Within DFT (PBEsol), La₃SeS₂ (No. 164) is found to have a cell volume per atom of 25 Å³ per atom.
Within HSE06 hybrid DFT, Zn₆S₅O (No. 6) is found to have a cell volume per atom of 18 Å³ per atom.
Within PET-MAD-S 1.6 (machine-learned potential), Ni2CuSn (I4/mmm) is found to have a cell volume per atom of 13 Å³ per atom. Measurements on Ni2CuSn (Fm-3m) find a volume of 13.05 Å³/atom (diffraction).
Within r2SCAN+SOC, Nb₃TiC₂P₂ (No. 156) is found to have a cell volume per atom of 13 Å³ per atom.
Sc₂Ca₂Si₂O (No. 139) was studied in DFT (PBEsol), where its cell volume per atom equals 20 Å³ per atom.
SnCdNaRbCl₆ (No. 146) was studied in PET-MAD-S 1.6 (machine-learned potential), where its cell volume per atom equals 29 Å³ per atom.
Bi2O3 (R-3c) was studied in r2SCAN meta-GGA (remark: doubtful), where its cell volume per atom equals 16 Å³ per atom. In experiments on Bi2O3 (P-421c), the volume is 16.91 Å³/atom (diffraction).
Within DFT (PBEsol), CuRb₅O₂Te (No. 123) is found to have a cell volume per atom of 32 Å³ per atom.
Within SG4, Hf₂ZrC₂ (No. 71) is found to have a cell volume per atom of 15 Å³ per atom.
SnSr₂ (No. 225) was studied in PET-MAD-S 1.6 (machine-learned potential), where its cell volume per atom equals 43 Å³ per atom. Experiment gives SnSr2 (Pnma) a volume of 37.94 Å³/atom (diffraction).
Within PET-OMat-S+D3(BJ) (machine-learned potential), Cd₃BeSe₄ (No. 215) is found to have a cell volume per atom of 25 Å³ per atom.
Within r2SCAN meta-GGA, Pb₂O₃ (lead sesquioxide) (No. 14) (uniaxial strain ε = +1% along [100]) is found to have a cell volume per atom of 16 Å³ per atom. As measured, unstrained Pb2O3 (P21/c) has a volume of 15.28 Å³/atom (diffraction).